SbAsS3 (Pnma), (102)-oriented surface by r²SCAN+rVV10 => surface energy 0.26 J/m²
scandium sesquiselenide (Fddd), (012)-oriented surface by r²SCAN+rVV10 => surface energy 0.73 J/m²
α-lithium alanate, (11-2)-oriented surface by DFT (r2SCAN) => surface energy 0.20 J/m²
B2 IrGa by the RPA on formation and cohesion (on r²SCAN's orbitals) => cohesive energy in the random-phase approximation 5.44 eV/atom, RPA formation energy -0.457 eV/atom; vs experiment: formation enthalpy -86.6 kJ/mol (298 K, direct synthesis calorimetry)
CuMg3O4 (Pm-3m) by DFT (r2SCAN) => enthalpy of formation -2.42 eV/atom
Y2Ir2Ge (Immm), (112)-oriented surface by DFT (r2SCAN) => workfunction 3.60 eV
tetragonal zinc diphosphide by derived from G₀W₀@HSE06 => Eg(G0W0) − Eg(HSE06) 0.29 eV
TiTe3 (P21/m), (001) surface by r²SCAN+rVV10 => workfunction 4.83 eV
AgMg2GaTe4 (I-42m) by hybrid DFT (HSE06) => computed min. direct gap 2.18 eV
CsSmMnSe3 (Cmcm) by r²SCAN+rVV10 => ρ_calc 5.13 g/cm^3, energy relative to competing phases -2 meV per atom
aluminium orthovanadate (P-1) by hybrid DFT (HSE06) => net spin moment 0.00 μ_B/atom
Na8Si7O18 (R-3m) by DFT (r2SCAN) => ρ_calc 3.02 g/cm^3, energy relative to competing phases 30 meV per atom, cohesive energy 5.47 eV/atom
elpasolite Rb2NaBiF6 by DFT (r2SCAN) => compression modulus 39 GPa
Mo2SbS2 (P21/m) by DFT (r2SCAN) => compression modulus 86 GPa
Ba2FeO3Br (P4/nmm) by r²SCAN+U+rVV10 => compression modulus 59 GPa
Ni2PdP (Cmcm), (112)-oriented surface, no spin by DFT (r2SCAN) => workfunction 4.93 eV
Ta4NiGa (P4/nbm), (101) surface, no spin by DFT (r2SCAN) => surface energy 2.83 J/m²
ScRh3Al2 (P-3m1) by DFT (r2SCAN) => modulus of rigidity 99.9 GPa, E 255 GPa
LaCoSn2 (Cmcm), no spin by DFT (r2SCAN) => enthalpy of formation -0.49 eV/atom
MgTiNi (P4/nmm) by DFT (r2SCAN) => enthalpy of formation -0.23 eV/atom
Li2CuSb (F-43m) by r²SCAN+rVV10 => volume 15.4 Å³/atom
inverse perovskite Sr3GeO (Pnma), (100)-oriented surface by r²SCAN+rVV10 => ionization potential (IP) 1.95 eV
double perovskite Ba2YSbO6 by DFT (r2SCAN) => modulus of rigidity 86 GPa, E 216 GPa
NbNiAl (Imma), (121)-oriented surface by DFT (r2SCAN) => surface energy 2.34 J/m²